Calculated properties

r²SCAN+rVV10 run on F7GaGe in C2221 finished: volume per atom = 10.9 A^3/atom
DFT-r2SCAN run on calcium niobium sulfide CaNb2S6 in P-1 finished: volume per atom = 23.8 A^3/atom
DFT-r2SCAN run on Zr-Ta-Mn compound ZrTa3Mn4 in Im-3m finished: volume per atom = 14.5 A^3/atom
r²SCAN+rVV10 run on ZrVSbO7 in Cc finished: volume per atom = 11.5 A^3/atom
DFT-r2SCAN run on niobium manganese germanide Nb4Mn5Ge3 in C2/m finished: volume per atom = 14.7 A^3/atom
DFT-r2SCAN run on vanadium monosulfide (VS) in P63/mmc finished: volume per atom = 15.7 A^3/atom; vs experimental value: volume 14.21 Å³/atom (diffraction)
DFT-r2SCAN run on calcium silver silicide Ca3Ag4Si3 in Cm finished: volume per atom = 21.7 A^3/atom
r²SCAN+rVV10 run on bismuth zirconium oxide Bi2ZrO5 in P42 finished: volume per atom = 15.1 A^3/atom
DFT-r2SCAN run on gallium titanium oxide Ga2TiO2 in Cm finished: volume per atom = 15.1 A^3/atom
DFT-HSE06 run on sodium lithium gallium telluride NaLi3Ga4Te8 in P-4 finished: volume per atom = 31.3 A^3/atom
DFT-r2SCAN run on barium copper oxide Ba4CuO4 in P4/nmm finished: volume per atom = 20.3 A^3/atom
r²SCAN+U run on copper nickel hafnium oxide CuNiHfO4 in Pc finished: volume per atom = 10.8 A^3/atom